Mg3Pd20Si6 [I4/mmm] was studied in r²SCAN, where its net spin moment equals 0.0 μB per atom. Within r²SCAN, TlBiS2 [R-3m] is found to have a volume of 27 Å^3/atom. Experimentally, it has a volume of 26.59 Å³/atom (295 K, diffraction). Within DD-RSH-CAM with spin-orbit coupling, SrO2 [I4/mmm] is found to have a calculated smallest vertical gap relative to the band gap E_g, both from DD-RSH-CAM of 0.00 eV. CuIn11W12O48 [P1] was studied in HSE06 (remark: the magnetic order is undecided), where its highest magnetic moment on any atom equals 0.40 μB and its saturation magnetic polarisation J_s equals 0.00 T. ordered Mg0.25Hg0.75Te [P-43m] was studied in HSE06 with spin-orbit coupling where it matters, averaged at 300 K, over all directions, where its average hole effective mass (HSE06) equals 0.51 m0. Within r²SCAN, LiRhAl2 [P-3m1] is found to have a formation energy of -0.6 eV atom⁻¹. parakeldyshite (Na2ZrSi2O7) [P-1] was studied in HSE06, where its calculated direct band gap equals 6.51 eV. Within r²SCAN, ZrRuTe [F-43m] is found to have a bulk modulus K of 151 GPa.